First-principles data

| crystal | symmetry | system | theory | remark | result | expt. |
|---|---|---|---|---|---|---|
| LiSnSb(211) | P4/nmm | - | r2SCAN | - | surface energy 0.36 J m-2 | - |
| AgP2 | P21/c | - | r²SCAN+rVV10 | - | D_calc 4.94 g/cm3; energy relative to competing phases 13 meV per atom; atomization energy per atom 3.45 eV per atom | - |
| Na5Sr2N | R-3m | - | r2SCAN | - | shear modulus of elasticity 5 GPa; E-modulus 14 GPa | - |
| ZnIn2HfN4 | Pmn21 | - | r²SCAN+rVV10 | - | D_calc 7.66 g/cm3; energy relative to competing phases 57 meV per atom; atomization energy per atom 4.74 eV per atom | - |
| Ba2YbAl2O6 | R-3m | - | r2SCAN | - | formation energy from the elements -3.17 eV per atom | - |
| TiNbRu2 | Fm-3m | - | PBEsol | - | shear modulus of elasticity 72 GPa; E-modulus 196 GPa | - |
| TaNbN2 | P63mc | - | r2SCAN | - | magnetic moment 0.00 μB/atom | - |
| tetragonal zircon BiVO4(101) | I41/amd | - | r²SCAN+rVV10 | - | surface energy 0.62 J m-2 | - |
| Sr2CaSbO6 | P21/c | - | r²SCAN, with independent particles | - | extinction coefficient k of the film at 193 nm 0.40; film refractive index at 193 nm 2.17 | - |
| CdIn2GeN4 | I-4 | - | r2SCAN | - | ion-clamped dielectric constant (r²SCAN) 8.60 | - |
| Cs3YBi2 | Ibam | temperature: 300, mass of: Cs, mass: 85.5 | Boltzmann equation in PET-MAD, on a structure that the potential relaxed and DFT didn't, with Cs's mass set to 85.5 | - | direction-averaged lattice thermal conductivity κ_lat at 300 K from the phonon BTE with a machine learning potential and one element's atomic mass altered 0.35 W m-1 K-1; lattice thermal conductivity along the most conductive direction at 300 K from the Boltzmann transport equation (machine-learned potential, atomic mass of one element changed) 0.59 W m-1 K-1; lattice thermal conductivity along the least conductive direction at 300 K (BTE, machine-learned potential, atomic mass of one element changed) 0.22 W m-1 K-1; lattice thermal conductivity anisotropy ratio κ_max/κ_min at 300 K (BTE, machine-learned potential, one element's mass changed) 2.75; average isotopically pure lattice thermal conductivity at 300 K (BTE, machine-learning potential, atomic mass of one element changed) 0.35 W m-1 K-1; mean frequency-normalised phonon broadening at 300 K from Boltzmann transport using an ML force field with one element's atomic mass artificially changed 5.25 % | - |
| MgRu2O6 | P42/mnm | - | r2SCAN | - | magnetic moment 0.00 μB/atom | - |
| W2OsN(0001) | P63/mmc | - | r2SCAN | - | surface energy 2.66 J m-2 | - |
| spinel MgGa2O4 | - | temperature: 300 | HSE06 | - | BTE-predicted c-direction phonon thermal conductivity κph at 300 K in HSE06 22.40 W m-1 K-1 | thermal conductivity 16.26 W/(m K) (spinel, single crystal, 298 K) |
| Fe3Rh2Ir3 | P4/mmm | double counting: fixed, bands: r2scan, kelvin: 600 | r²SCAN+DMFT at 600 K with a fixed double counting | - | relative change in ρ at one-tenth of the assumed scattering rate 31 %; paramagnetic PF (DMFT, 600 K) 0.0 μW/(cm K²); DMFT-calculated κel at 600 K 49.0 W m-1 K-1 | - |
| ZrNb2C3 | C2/m | - | r2SCAN | - | average volume per atom 11.8 Å3/atom | - |
| NbV | Fd-3m | - | r²SCAN+D4 | - | magnetic moment 0.00 μB/atom | - |
| Ca2Mg2AlON3 | P3m1 | temperature: 300, grain: 20 | r2SCAN | - | LTC in the direction of easiest heat flow at 300 K from the phonon Boltzmann equation at the r2SCAN level 14.65 W m-1 K-1; isotropic average of the lattice thermal conductivity tensor at 300 K without isotopic disorder (phonon Boltzmann equation, r2SCAN meta-GGA) 12.41 W m-1 K-1; proportion of heat-carrying phonon scattering due to four-phonon interactions in an r2SCAN BTE calculation at 300 K 6.3 %; Λ50 at 300 K (phonon BTE, r2SCAN) 21.5 nm; lattice thermal conductivity κa at 300 K from r2SCAN BTE calculations 14.65 W m-1 K-1; κL along b at 300 K (r2SCAN, phonon BTE) 14.65 W m-1 K-1 | - |
| La3ThP4 | Pm-3m | - | r2SCAN | - | formation energy from the elements -1.82 eV per atom | - |
| Be3WN4(120) | Pmn21 | - | r2SCAN | - | surface energy 1.09 J m-2 | - |
| Si6P | Pnma | - | r2SCAN | - | bulk elastic modulus 96 GPa | - |
| AgSbTe2 | P-421m | - | HSE06 | without spin-orbit coupling | calculated band gap 0.27 eV | AgSbTe2 (alloy, Fm-3m): band gap 0.3 eV (optical reflectance) |
| KCuSiTe3 | P213 | - | r²SCAN+rVV10 | - | magnetic moment 0.00 μB/atom | - |
| GeSiO4 | I-4 | - | HSE06 | - | average volume per atom 15.8 Å3/atom | - |
| AlCr(BO3)2 | C2/m | (010) surface | r2SCAN | - | surface energy 1.27 J m-2 | - |
| Hg2GeTe4 | I-4 | - | r²SCAN+rVV10 | - | shear modulus of elasticity 16 GPa; E-modulus 42 GPa | - |
| ScZr2Rh2PtIn3(131) | Amm2 | - | LDA | - | surface energy 1.54 J m-2 | - |
| Bi6SeO12 | R-3 | - | r2SCAN | - | D_calc 8.81 g/cm3; energy relative to competing phases 103 meV per atom; atomization energy per atom 3.77 eV per atom | - |
| CoRhIrS4 | Imma | - | r²SCAN+rVV10 | - | formation energy from the elements -0.56 eV per atom | - |
| SnAs | C2/m | - | r2SCAN | - | bulk elastic modulus 25 GPa | - |
| FeB2 | P6/mmm | - | r2SCAN | - | D_calc 5.28 g/cm3; energy relative to competing phases 161 meV per atom; atomization energy per atom 5.70 eV per atom; N(EF) 0.35 per eV per atom | - |
| LiNiAsO4 | P4122 | - | harmonic phonons (r²SCAN+U, with PBEsol+U's Born charges) | - | softest zone-centre optic mode frequency (r²SCAN+U, negative when imaginary) 140 cm⁻¹; r2SCAN+U maximum zone-center phonon frequency without the nonanalytic correction 834 cm⁻¹; min ωph(q) over cell-doubling q (r2SCAN+U, < 0 if imaginary) 82 cm⁻¹; r2SCAN+U most negative phonon frequency (0 if no imaginary modes) 0 cm⁻¹; highest lattice vibrational frequency from r2SCAN with a Hubbard U correction 879 cm⁻¹; average phonon frequency (r2SCAN+U) 406 cm⁻¹ | - |